Calculated properties

Q: What does optB86b-vdW give for CIn (space group P6₃/mmc) (remark: without LO-TO splitting)?
A: The highest Γ-point phonon frequency is 481 cm-1.

Q: What does RPBE give for B₃Ir₂ (space group C2/m) (uniaxial strain ε = -0.75% along [001])?
A: The DOS within ~0.2 eV of E_F is 0.303 states/eV per atom.

Q: What does MEAM (force field) give for bcc Pt?
A: The average volume per atom is 14.7 Å3/atom.
When Pt (Fm-3m) is measured, the volume is 15.08 Å³/atom (diffraction).

Task: estimate the HSE06@PBE result for F₆SnZn (space group Pm) (+2% (100) biaxial strain, out-of-plane dimension fixed).
Answer: theoretical band gap 3.93 eV

Task: estimate the GW (G₀W₀@PBE) result for NaNbO₆Sb₂ (space group P4mm) (at a pressure of 4 GPa).
Answer: theoretical E_g (direct) 1.862 eV

Task: estimate the DFT (PBEsol) result for ScAlO3 (space group R3c) (at 7.5 GPa).
Answer: theoretical band gap 4.77 eV

Q: What does rigid-ion Morse (force field) give for cubic perovskite O₃SrZr?
A: The E − E(Cmcm) is 18.29 meV per atom.

Q: What does DFT (PBE) give for CuAu-ordered GaInSb₂ (remark: doubtful)?
A: The Voigt–Reuss–Hill shear modulus is 21.45 GPa, the E_Hill is 54.64 GPa, the single-crystal elastic constant C11 is 69.50 GPa, the single-crystal elastic constant C12 is 21.28 GPa, the single-crystal elastic constant C13 is 29.49 GPa and the single-crystal elastic constant C33 is 62.81 GPa.

Task: estimate the DFT (PBEsol) result for OPTa (space group C2/m).
Answer: formation energy -1.27 eV atom⁻¹

Task: estimate the DFT (PBE) result for CoPd₃Si₈ (space group Pmmm).
Answer: DOS within ~0.4 eV of E_F 0.275 states/eV per atom

Q: What does DFT (PBEsol) give for wurtzite BN?
A: The theoretical band gap is 5.02 eV.
Experiment gives BN (phase not stated) a band gap of 6.4 eV (300 K, indirect).

Task: estimate the DFT (PBEsol) result for HfO₆Sr₂Zr (space group P4/mbm).
Answer: conduction-band effective mass 0.67 m₀

Q: What does DFT (PBEsol) give for MoN₂Zr (space group R3̄m) (at a pressure of 20 GPa)?
A: The DOS within ~0.2 eV of E_F is 0.487 states/eV per atom and the mean Fermi velocity ⟨v_F⟩ is 5.291 10⁵ m/s.

Q: What does DFT (PBEsol) give for Cs₂GeI₆Pb (space group Fm3̄m) (+3% biaxial strain parallel to (001))?
A: The density ρ is 4.675 g/cm³, the mean nearest-neighbour distance is 3.245 Å, the shortest I–neighbor distance in the first coordination shell is 2.897 Å, the maximum first-shell bond length around iodine is 3.217 Å and the strain perpendicular to the (001) plane is -0.711 %.

Task: estimate the AM05 result for TiMo3Ge8 (space group Pm).
Answer: DOS within ~0.4 eV of E_F 0.365 states/eV per atom

Q: What does DFT (PBEsol) give for an ultrathin sheet of In₂SSe (in-plane uniaxial ε = +1%, ⊥ shortest lattice translation)?
A: The unit cell dimension a is 3.910 Å, the b lattice parameter is 6.850 Å, the mean nearest-neighbour distance is 2.554 Å, the z_max − z_min of the atomic positions is 5.405 Å, the shortest Se–neighbor distance in the first coordination shell is 2.631 Å and the maximum first-shell bond length around selenium is 2.641 Å.

Task: estimate the vdW-DF result for L10 CoPd (+2% biaxial strain parallel to (001)).
Answer: total magnetic moment per atom 1.10 μB per atom
As measured, unstrained CoPd (Fm-3m) has a saturation moment per atom of 1.16 μB (extrapolated to 0 K and infinite field, magnetic induction).

Task: estimate the DFT (PBEsol) result for Pt₃Si₈Ta₅ (space group Pm) (+2.25% biaxial strain parallel to (001)).
Answer: theoretical band gap 0.00 eV

Q: What does PBEsol+D3(BJ) give for AuGa₂Zn₂ (space group Ccc2)?
A: The DOS within ~0.2 eV of E_F is 0.310 states/eV per atom.

Task: estimate the SevenNet-l3i5 (machine-learned potential) result for RbNiCl3 (space group P63/mmc).
Answer: average volume per atom 25.8 Å3/atom
When it is measured, the volume is 24.74 Å³/atom (diffraction).

Task: estimate the PET-OMat-S (machine-learned potential) result for CuGd₂O₄ (space group I4/mmm).
Answer: average volume per atom 13.0 Å3/atom
In the lab, CuGd2O4 (I4/mmm) shows a volume of 12.85 Å³/atom (diffraction).

Q: What does r2SCAN meta-GGA give for an ultrathin sheet of BrOV (under an in-plane biaxial strain of +4%)?
A: The ionization energy is 5.79 eV.

Q: What does DFT (PBEsol) give for AlAs₄BGa₂ (space group P3m1) (uniaxial strain ε = -4.5% along [11̄00])?
A: The unit cell dimension a is 3.721 Å, the lattice constant c is 12.87 Å, the density ρ is 4.979 g/cm³, the mean nearest-neighbour distance is 2.277 Å, the shortest Ga–neighbor distance in the first coordination shell is 2.364 Å and the maximum first-shell bond length around gallium is 2.447 Å.

Task: estimate the MACE-MPA-0 (machine-learned potential) result for CaO₆SrTi₂ (space group Fm3̄m).
Answer: lowest q = 0 optical phonon frequency ν_opt (minus sign if imaginary) -162.2 cm-1